monoclinic Sr3CuIrO6 in C2/c was studied in DFT (r2SCAN), where its volume per atom equals 13.8 Å^3/atom. In experiments on it, the volume is 13.74 Å³/atom (diffraction).
Within r2SCAN+rVV10, rhombohedral Tl2TiTeO6 in R3 is found to have a volume per atom of 16.6 Å^3/atom.
Within DFT (r2SCAN), orthorhombic BaCaAl4O8 in Imm2 is found to have a volume per atom of 13.1 Å^3/atom.
rhombohedral magnesium hexafluorosilicate (MgSiF6) in R-3 was studied in DFT (r2SCAN), where its volume per atom equals 11.2 Å^3/atom.
cubic Cd4Al6O12S in I-43m was studied in DFT (r2SCAN), where its volume per atom equals 15.0 Å^3/atom.
triclinic RuC4O4F6 in P-1 was studied in r2SCAN+rVV10, where its volume per atom equals 12.2 Å^3/atom.
Within r2SCAN+rVV10, monoclinic BaSn2O2(OH)2 in P21/m is found to have a volume per atom of 16.3 Å^3/atom. When BaSn2O2(OH)2 (P21) is measured, the volume is 16.62 Å³/atom (diffraction).
Within DFT (r2SCAN), monoclinic lutetium niobate (LuNbO4) in P2/c is found to have a volume per atom of 11.8 Å^3/atom.
eta-diiron carbide was studied in DFT (r2SCAN), where its volume per atom equals 9.5 Å^3/atom.
Within DFT (r2SCAN), rhombohedral Sr3AgPtO6 in R-3c is found to have a volume per atom of 14.2 Å^3/atom.
CrTiSbO6 in P42nm was studied in r2SCAN+U, where its volume per atom equals 10.7 Å^3/atom.
Within DFT (r2SCAN), hexagonal SmZn3P3 in P63/mmc is found to have a volume per atom of 19.7 Å^3/atom.
orthorhombic Cu2HgGeTe2S2 in Fmm2 was studied in DFT (r2SCAN), where its volume per atom equals 24.2 Å^3/atom.
Within DFT (r2SCAN), orthorhombic magnesium silicon phosphide (MgSiP2) in Pna21 is found to have a volume per atom of 21.0 Å^3/atom. As measured, MgSiP2 (I-42d) has a volume of 20.65 Å³/atom (diffraction).
Within DFT (r2SCAN), rhombohedral CaRu3O12 in R3c is found to have a volume per atom of 18.6 Å^3/atom.
tetragonal PbTiO4 in I41md was studied in DFT (r2SCAN), where its volume per atom equals 12.2 Å^3/atom.